Simulation summary

rhombohedral K3Ir2O6 (R-3, no. 148) was studied in r²SCAN shifted to the HSE06 gap, where its index of refraction at 589 nm for light polarized perpendicular to the c-axis equals 2.02 and its refractive index for 589 nm light polarised parallel to the c-axis equals 1.38. Within r²SCAN shifted to the HSE06 gap, tetragonal Cu2InAlS4 (I-42m, no. 121) is found to have an index of refraction at 589 nm for light polarized perpendicular to the c-axis of 2.65 and a refractive index for 589 nm light polarised parallel to the c-axis of 2.83. C9H4OF4 (P1) was studied in r²SCAN+rVV10 shifted to the HSE06 gap, where its index of refraction at 33° to the a-axis for a wavelength of 589 nm equals 1.47, its refractive index n at 28° from [010] (λ = 589 nm) equals 1.78 and its RI at 589 nm (34° from the c axis) equals 2.15. Within r²SCAN shifted to the HSE06 gap+SOC, monoclinic Pb2O(OH)I (C2/m, no. 12) is found to have a refractive index n along [010] at λ = 589 nm of 2.10, a refractive index along c* at a wavelength of 589 nm of 2.40 and a refractive index for 589 nm light polarised parallel to the a-axis of 2.52. Within r²SCAN+rVV10 shifted to the HSE06 gap, trigonal CsErTa6Cl18 (P-31c, no. 163) is found to have an index of refraction at 589 nm for light polarized perpendicular to the c-axis of 2.81 and a refractive index for 589 nm light polarised parallel to the c-axis of 1.87. Within r²SCAN shifted to the HSE06 gap, SrAm2(PO4)2 (R-3m) is found to have an index of refraction at 589 nm for light polarized perpendicular to the c-axis of 2.12 and a refractive index for 589 nm light polarised parallel to the c-axis of 2.00. orthoferrite EuFeO3 was studied in r²SCAN+U shifted to the HSE06 gap, where its refractive index for 589 nm light polarised parallel to the a-axis equals 2.73, its refractive index n along [010] at λ = 589 nm equals 2.70 and its refractive index for 589 nm light polarised parallel to the c-axis equals 2.77. CdSbCl (Ima2) was studied in r²SCAN+rVV10 shifted to the HSE06 gap, where its refractive index for 589 nm light polarised parallel to the a-axis equals 3.14, its refractive index n along [010] at λ = 589 nm equals 3.40 and its refractive index for 589 nm light polarised parallel to the c-axis equals 2.72. orthorhombic Mn(BF4)2 (manganese(II) tetrafluoroborate) (Pnma, no. 62) was studied in r²SCAN+U shifted to the HSE06 gap, where its refractive index for 589 nm light polarised parallel to the a-axis equals 1.39, its refractive index n along [010] at λ = 589 nm equals 1.38 and its refractive index for 589 nm light polarised parallel to the c-axis equals 1.38. orthorhombic PbSO3 (lead(II) sulfite) (Pnma, no. 62) was studied in r²SCAN shifted to the HSE06 gap, where its refractive index for 589 nm light polarised parallel to the a-axis equals 2.08, its refractive index n along [010] at λ = 589 nm equals 2.07 and its refractive index for 589 nm light polarised parallel to the c-axis equals 2.09. In experiments on PbSO3 (P21/m), the refractive index is 2.052 (at 589 nm, immersion liquids). Within r²SCAN+U shifted to the HSE06 gap, MgNiFe4O8 (C2/m) is found to have a RI at 589 nm (9° from the c axis) of 2.24, a refractive index n along [010] at λ = 589 nm of 2.30 and a n(589 nm) nearly ⊥ bc of 2.31. trigonal RbInZrF6 (P-31c, no. 163) was studied in r²SCAN shifted to the HSE06 gap, where its index of refraction at 589 nm for light polarized perpendicular to the c-axis equals 1.65 and its refractive index for 589 nm light polarised parallel to the c-axis equals 1.88. monoclinic C8H20I4N2Pb (P2_1/c, no. 14) was studied in r²SCAN+rVV10 shifted to the HSE06 gap, where its refractive index n at 589 nm for polarisation normal to (100) equals 2.02, its refractive index n along [010] at λ = 589 nm equals 2.15 and its refractive index for 589 nm light polarised parallel to the c-axis equals 2.16. Within r²SCAN shifted to the HSE06 gap, orthorhombic RbNbTeO6 (Imma, no. 74) is found to have a refractive index for 589 nm light polarised parallel to the a-axis of 1.93, a refractive index n along [010] at λ = 589 nm of 2.07 and a refractive index for 589 nm light polarised parallel to the c-axis of 1.98. Within r²SCAN+rVV10 shifted to the HSE06 gap, rhombohedral Ag2TeBr6 (R-3, no. 148) is found to have an index of refraction at 589 nm for light polarized perpendicular to the c-axis of 2.71 and a refractive index for 589 nm light polarised parallel to the c-axis of 2.61. monoclinic CaNiOTe (P2_1/m, no. 11) was studied in r²SCAN shifted to the HSE06 gap, where its refractive index n along [010] at λ = 589 nm equals 3.73, its index of refraction at 26° to the a-axis for a wavelength of 589 nm equals 4.61 and its RI at 589 nm (26° from the c axis) equals 3.69. Within r²SCAN+rVV10 shifted to the HSE06 gap, triclinic C8H8N2O (P-1, no. 2) is found to have an index of refraction at 32° to the a-axis for a wavelength of 589 nm of 1.53, a RI at 589 nm (27° from the c axis) of 1.90 and a refractive index n at 27° from [010] (λ = 589 nm) of 2.17. trigonal GeAt2 (P-3m1, no. 164) was studied in r²SCAN shifted to the HSE06 gap+SOC, where its index of refraction at 589 nm for light polarized perpendicular to the c-axis equals 4.51 and its refractive index for 589 nm light polarised parallel to the c-axis equals 3.75. Within r²SCAN+rVV10 shifted to the HSE06 gap, rhombohedral C12H30Cl3CoN6 (R-3, no. 148) is found to have an index of refraction at 589 nm for light polarized perpendicular to the c-axis of 1.73 and a refractive index for 589 nm light polarised parallel to the c-axis of 1.69. triclinic Nb3V(PO4)6 (P1, no. 1) was studied in r²SCAN+U shifted to the HSE06 gap, where its RI at 589 nm (55° from the c axis) equals 1.85, its refractive index n at 44° from [010] (λ = 589 nm) equals 1.86 and its index of refraction at 10° to the a-axis for a wavelength of 589 nm equals 1.87. Within r²SCAN+rVV10 shifted to the HSE06 gap, rhombohedral Cs2Rb2BeSb2 (R-3m, no. 166) is found to have an index of refraction at 589 nm for light polarized perpendicular to the c-axis of 2.50 and a refractive index for 589 nm light polarised parallel to the c-axis of 3.17. triclinic SrAg2GeSeS3 (P1, no. 1) was studied in r²SCAN shifted to the HSE06 gap, where its index of refraction at 47° to the a-axis for a wavelength of 589 nm equals 2.51, its refractive index n at 42° from [010] (λ = 589 nm) equals 2.73 and its RI at 589 nm (49° from the c axis) equals 2.77. Within r²SCAN shifted to the HSE06 gap, KAtO3 (R3m) is found to have an index of refraction at 589 nm for light polarized perpendicular to the c-axis of 2.78 and a refractive index for 589 nm light polarised parallel to the c-axis of 2.40. Within r²SCAN shifted to the HSE06 gap, monoclinic PbTiO3 (PTO) (P2_1/c, no. 14) is found to have a refractive index n along [010] at λ = 589 nm of 2.35, an index of refraction at 55° to the a-axis for a wavelength of 589 nm of 2.41 and a RI at 589 nm (32° from the c axis) of 2.43. When PbTiO3 (P4mm) is measured, the refractive index is 2.793 (at 488 nm, in the basal plane, 298 K). tetragonal Fr2USe4 (I4/mmm, no. 139) was studied in r²SCAN+rVV10 shifted to the HSE06 gap, where its index of refraction at 589 nm for light polarized perpendicular to the c-axis equals 1.89 and its refractive index for 589 nm light polarised parallel to the c-axis equals 2.51. Within r²SCAN+U shifted to the HSE06 gap, trigonal BaHgNiF6 (P-31c, no. 163) is found to have an index of refraction at 589 nm for light polarized perpendicular to the c-axis of 1.58 and a refractive index for 589 nm light polarised parallel to the c-axis of 1.54. triclinic Ti2ON2 (P1, no. 1) was studied in r²SCAN shifted to the HSE06 gap, where its RI at 589 nm (38° from the c axis) equals 3.30, its RI at 589 nm (52° from the c axis) equals 3.38 and its refractive index n at 28° from [010] (λ = 589 nm) equals 3.42. Rb3NaTl2Cl6 (C2/m) was studied in r²SCAN+rVV10 shifted to the HSE06 gap, where its refractive index n for 589 nm light polarised almost normal to the a–b plane equals 1.76, its refractive index n along [010] at λ = 589 nm equals 1.78 and its index of refraction at 4° to the a-axis for a wavelength of 589 nm equals 1.78. monoclinic Ba2Cd2Sb3 (C2/m, no. 12) was studied in r²SCAN+rVV10 shifted to the HSE06 gap, where its RI at 589 nm (58° from the c axis) equals 3.70, its refractive index n along [010] at λ = 589 nm equals 4.41 and its index of refraction at 21° to the a-axis for a wavelength of 589 nm equals 4.45. Sc3SeBr7 (P3m1) was studied in r²SCAN+rVV10 shifted to the HSE06 gap, where its index of refraction at 589 nm for light polarized perpendicular to the c-axis equals 2.24 and its refractive index for 589 nm light polarised parallel to the c-axis equals 2.13. Within r²SCAN shifted to the HSE06 gap, orthorhombic BaSr3Sn2 (Pmc2_1, no. 26) is found to have a refractive index for 589 nm light polarised parallel to the a-axis of 3.60, a refractive index n along [010] at λ = 589 nm of 3.88 and a refractive index for 589 nm light polarised parallel to the c-axis of 3.60. Within r²SCAN+rVV10 shifted to the HSE06 gap, monoclinic Se2S (C2, no. 5) is found to have a refractive index n along [010] at λ = 589 nm of 2.91, a n(589 nm) nearly ⊥ bc of 3.17 and a RI at 589 nm (8° from the c axis) of 3.74.